DFT results

Calculations on silicon substituting for antimony (5-fold site) in Sb2SSeI2 in Pmn2_1, orthorhombic (substituted fraction x = 1/8) with PBE+D3(BJ) yield an a of 4.043 Å, a b of 8.561 Å, a c-axis length of 10.22 Å, an avg. dopant–NN distance (5 neighbors) of 2.627 Å and a relative variation of the volume per atom of -1.120 %.

Calculations on Ge substituting for Sb in SbNbS4 in P-6m2 (11.1% Ge) with rVV10 yield an a of 3.496 Å, a c-axis length of 12.23 Å, an avg. dopant–NN distance (6 neighbors) of 2.530 Å and a relative variation of the volume per atom of -1.127 %.

Calculations on W in Im-3m with GGA-PBEsol yield an a of 3.153 Å, a crystallographic density Dx of 19.48 g cm⁻³, a nearest-neighbor distance averaged over all atoms of 2.731 Å and an average distance between W and its 8 nearest neighbours of 2.731 Å. Experiment gives it a = 3.165 Å (298 K, diffraction) and a density of 19 g/cm³ (drawn).

With GGA-PBEsol, we obtain for CuAu-I In0.5Al0.5As an a of 4.158 Å and a c-axis length of 5.874 Å.

With rVV10, we obtain for AsSbSe3 in Pnma an a of 12.66 Å, a b of 3.933 Å and a c-axis length of 10.98 Å.

With GGA-PBE, we obtain for zinc substituting for aluminum in ordered Ga0.5Al0.5P in Pmc2_1, orthorhombic (substituted fraction x = 1/8) an a of 3.872 Å, a b of 6.716 Å, a c-axis length of 6.405 Å, an avg. dopant–NN distance (4 neighbors) of 2.376 Å and a relative variation of the volume per atom of -0.198 %.

Calculations on phosphorus substituting for sulfur in Na2BaS2 in P-3m1, trigonal (substituted fraction x = 1/12) with r2SCAN meta-GGA yield an a of 4.572 Å, a c-axis length of 7.517 Å, an avg. dopant–NN distance (7 neighbors) of 3.055 Å and a relative variation of the volume per atom of 0.978 %.

With GGA-PBEsol, we obtain for NaLiCr2F8 in Immm an a of 6.054 Å, a b of 6.562 Å and a c-axis length of 7.149 Å.

With GGA-PBEsol, we obtain for phosphorus substituting for vanadium in CrVMgO4 in Imma, orthorhombic (substituted fraction x = 1/4) an a of 5.916 Å, a b of 5.979 Å, a c-axis length of 7.927 Å, an avg. dopant–NN distance (6 neighbors) of 1.737 Å and a relative variation of the volume per atom of -2.385 %.

Calculations on Te substituting for Cl (9-fold site) in BaSrF2ClI in Pm (25% Te) with GGA-PBEsol yield an a of 8.138 Å, a b of 4.301 Å, a c-axis length of 8.621 Å, an avg. dopant–NN distance (9 neighbors) of 3.435 Å and a relative variation of the volume per atom of 3.217 %.

Calculations on Pd2SiGe in Pmc21 with r2SCAN meta-GGA yield an a of 3.497 Å, a b of 6.214 Å and a c-axis length of 5.697 Å.

Calculations on ordered Mg0.25Zn0.75O in Amm2, orthorhombic with GGA-PBE yield an a of 3.277 Å, a b of 6.537 Å and a c-axis length of 9.208 Å.

With GGA-PBEsol, we obtain for Cr substituting for Cd in CdO in Fm-3m (12.5% Cr) an a of 4.649 Å, an avg. dopant–NN distance (6 neighbors) of 2.081 Å and a relative variation of the volume per atom of -2.361 %.

With GGA-PBEsol, we obtain for L10 PtCo an a of 2.656 Å, a c-axis length of 3.664 Å, a crystallographic density Dx of 16.32 g cm⁻³, a nearest-neighbor distance averaged over all atoms of 2.623 Å and a shortest interatomic distance of 2.623 Å. Measurements on PtCo (P4/mmm) find a = 2.691, c = 3.684 Å (diffraction). Measurements on PtCo (phase not stated) find a density of 15.7 g/cm³ (X-ray density).

With r2SCAN+D3(BJ), we obtain for As substituting for S (site 4 of 4) in TaWS4 in P-3m1 (12.5% As) an a of 3.204 Å, a c-axis length of 25.29 Å, an avg. dopant–NN distance (3 neighbors) of 2.782 Å and a relative variation of the volume per atom of 0.145 %.

With GGA-PBE, we obtain for silicon substituting for gallium (site 3 of 3) in AlGa3P2As2 in Pm, monoclinic (8.33% Si-doped, at a (001) biaxial strain of +1.6% (ordered structure's axes)) an a of 5.703 Å, a b of 4.040 Å, a c-axis length of 7.855 Å, an avg. dopant–NN distance (4 neighbors) of 2.357 Å and a relative variation of the volume per atom of -0.567 %.

Calculations on Cu2NI in C2, monoclinic with GGA-PBEsol yield an a of 5.058 Å, a b of 5.064 Å, a c-axis length of 6.532 Å, a crystallographic density Dx of 5.762 g cm⁻³, a nearest-neighbor distance averaged over all atoms of 2.028 Å and a lattice parameter β (conventional cell) of 112.6 °.

With GGA-PBE, we obtain for rock-salt zirconium mononitride an a of 4.584 Å. In experiments on it, a = 4.577 Å (fcc).

With GGA-PBEsol, we obtain for AlIn2P2Sb in Imm2, orthorhombic an a of 4.191 Å, a b of 4.233 Å, a c-axis length of 17.87 Å, a crystallographic density Dx of 4.613 g cm⁻³, a nearest-neighbor distance averaged over all atoms of 2.526 Å and a shortest interatomic distance of 2.433 Å.

Calculations on nitrogen substituting for selenium in ordered ZnSe0.5S0.5 in P-4m2, tetragonal (+2% (001) epitaxial strain, dopant fraction 1/8) with GGA-PBEsol yield an a of 3.966 Å, a c-axis length of 5.190 Å, an avg. dopant–NN distance (4 neighbors) of 1.958 Å and a relative variation of the volume per atom of -3.319 %.

With GGA-PBEsol, we obtain for indium substituting for aluminum in SnAl2ZnO6 in P-3m1, trigonal (substituted fraction x = 1/8) an a of 3.132 Å, an avg. dopant–NN distance (4 neighbors) of 2.054 Å and a relative variation of the volume per atom of 0.932 %.

With r2SCAN meta-GGA, we obtain for B substituting for N (next to 1 Hf and 5 Ti) in TiHfCN in P4mm (1 in 8) an a of 3.157 Å, a c-axis length of 8.928 Å, an avg. dopant–NN distance (6 neighbors) of 2.210 Å and a relative variation of the volume per atom of 0.979 %.

With GGA-PBE, we obtain for Ni2CoRuSi8 in Cmmm, orthorhombic an a of 7.760 Å, a b of 10.96 Å and a c-axis length of 3.853 Å.

Calculations on phosphorus substituting for sulfur in MoTaS2Se2 in P-6m2, hexagonal (substituted fraction x = 1/8) with PBE+D3(BJ) yield an a of 3.293 Å, a c-axis length of 12.20 Å, an avg. dopant–NN distance (3 neighbors) of 2.446 Å and a relative variation of the volume per atom of -0.800 %.

Calculations on indium digermanate in Fd-3m, cubic with DFT-LDA yield an a of 9.686 Å.

With GGA-PBEsol, we obtain for tetragonal LaC2 in I4/mmm an a of 3.889 Å, a c-axis length of 6.529 Å, a crystallographic density Dx of 5.480 g cm⁻³, a nearest-neighbor distance averaged over all atoms of 1.736 Å and a shortest interatomic distance of 1.296 Å. As measured, it has a = 3.93, c = 6.57 Å (CaC2 type) and a density of 5290 kg/m³ (CaC2 type).

Calculations on Pd2CaAs2 in I4/mmm, tetragonal with GGA-PBE yield an a of 4.359 Å, a c-axis length of 10.24 Å, a crystallographic density Dx of 6.873 g cm⁻³, a nearest-neighbor distance averaged over all atoms of 2.679 Å and a shortest interatomic distance of 2.491 Å. Experiment gives it a = 4.299, c = 10.102 Å.

With r2SCAN meta-GGA, we obtain for sodium substituting for calcium in MgCaF4 in P4/mmm, tetragonal (substituted fraction x = 1/4) an a of 3.610 Å, a c-axis length of 5.315 Å, an avg. dopant–NN distance (8 neighbors) of 2.339 Å and a relative variation of the volume per atom of -1.061 %.

With DFT-LDA, we obtain for AgCuAl2 in P4mm an a of 2.770 Å, a c-axis length of 7.530 Å, a crystallographic density Dx of 6.477 g cm⁻³, a nearest-neighbor distance averaged over all atoms of 2.635 Å and a shortest interatomic distance of 2.524 Å.

Calculations on bismuth substituting for selenium (site 2 of 3) in Ga3InTeSe3 in P3m1, trigonal (x_Bi = 16.7%) with PBE+D3(BJ) yield an a of 3.900 Å, a c-axis length of 16.73 Å, an avg. dopant–NN distance (3 neighbors) of 2.825 Å and a relative variation of the volume per atom of 2.026 %.

With GGA-PBE, we obtain for Mo3TaCN3 in P3m1, trigonal an a of 2.893 Å, a c-axis length of 11.49 Å, a crystallographic density Dx of 10.42 g cm⁻³, a nearest-neighbor distance averaged over all atoms of 2.179 Å and an average distance between Mo and its 6 nearest neighbours of 2.182 Å.

Calculations on a (100)-cut slab of germanium monotelluride (~12 Å thick) with DFT-LDA yield an a of 4.131 Å, a b of 4.135 Å, a nearest-neighbor distance averaged over all atoms of 2.735 Å and a vertical distance between the top and bottom atoms of 8.879 Å.